Calculated properties

Task: estimate the SevenNet-l3i5 (machine-learned potential) result for Ga5PAs4 (space group R3m).
Answer: shear modulus (VRH average) 31.34 GPa, VRH Young's modulus 80.54 GPa, elastic stiffness coefficient c11 109.5 GPa, elastic stiffness coefficient c12 42.58 GPa, elastic stiffness coefficient c13 35.40 GPa and elastic stiffness coefficient c33 116.6 GPa

Task: estimate the MACE-MPA-0+D3(BJ) (machine-learned potential) result for InGaAl2O6 (space group R3) (+1.6% equibiaxial strain in (0001), other strain components zero).
Answer: strain energy per atom 8.159 meV atom⁻¹ and mean biaxial stress (tension positive) 8.030 GPa

Q: What does PBE+D3(BJ) give for In4TeSe2S (space group R3m) (-2.25% equibiaxial strain in (0001), other strain components zero)?
A: The mean nearest-neighbor separation is 2.658 Å, the shortest Se–neighbor distance in the first coordination shell is 2.643 Å and the first-shell Se bond distance (max.) is 2.650 Å.

Q: What does PBEsol give for In4Ga2AsSb5 (space group P3m1)?
A: The calculated E_g is 0.00 eV.

Task: estimate the MS2 result for Li2MgSn (space group Fm-3m) (using the Li2MgPb cell parameters).
Answer: N(E) within ~0.2 eV of E_F 0.246 states/eV per atom and average Fermi velocity 7.989 10⁵ m/s

Task: estimate the optB88-vdW result for WMoO6 (space group Imma) (at p = 6 GPa).
Answer: cell volume per atom 13.7 Å3/atom

Q: What does r2SCAN+D3(BJ) give for Sb2CO5 (space group Imm2) (remark: doubtful: it includes the strain energy of another functional's geometry)?
A: The formation enthalpy is -1.24 eV per atom.

Task: estimate the GLLB-SC result for KAg2PS4 (space group I-42m) (+2% biaxial strain in the (100) plane).
Answer: CBM effective mass 0.26 m₀

Q: What does MACE-MPA-0 (machine-learned potential) give for CuGaO2 (space group R3m) (remark: without LO-TO splitting)?
A: The highest-frequency Γ mode without LO–TO splitting is 529 cm-1.
Experimentally, CuGaO2 (rhombohedral delafossite, R-3m) has a highest zone-centre phonon of 729 cm⁻¹ (Raman spectroscopy).

Task: estimate the LDA result for RbAlSiO4 (space group P63) (-1.5% [11-20] uniaxial strain).
Answer: calculated E_g 4.33 eV

Q: What does PBEsol give for Y2TiAlO6 (space group P4/mmm)?
A: The net spin moment is 0.05 μB per atom.

Task: estimate the revPBE result for Pb3CdS4 (space group Pmmm) (remark: doubtful: the gap is so narrow that the bands may be inverted).
Answer: CBM effective mass 0.30 m₀

Q: What does PBE give for HfCd2 (space group P63/mmc) ((0001)-plane biaxial strain: +1%)?
A: The cell volume per atom is 21.4 Å3/atom.

Q: What does PBE+D3(BJ) give for SnMoS4 (space group Cm)?
A: The formation enthalpy is -0.47 eV per atom.

Task: estimate the SCAN result for Pt2Ru2GeSi3 (space group Pm).
Answer: calculated E_g 0.00 eV

Task: estimate the PBE result for SnGe2Si3N8 (space group Pm) (+1.2% biaxial strain in the (010) plane).
Answer: a-axis length 7.955 Å, b-axis length 3.057 Å, c 8.092 Å, ρ 4.397 g/cm^3, mean nearest-neighbor separation 1.802 Å and shortest Sn–neighbor distance in the first coordination shell 1.982 Å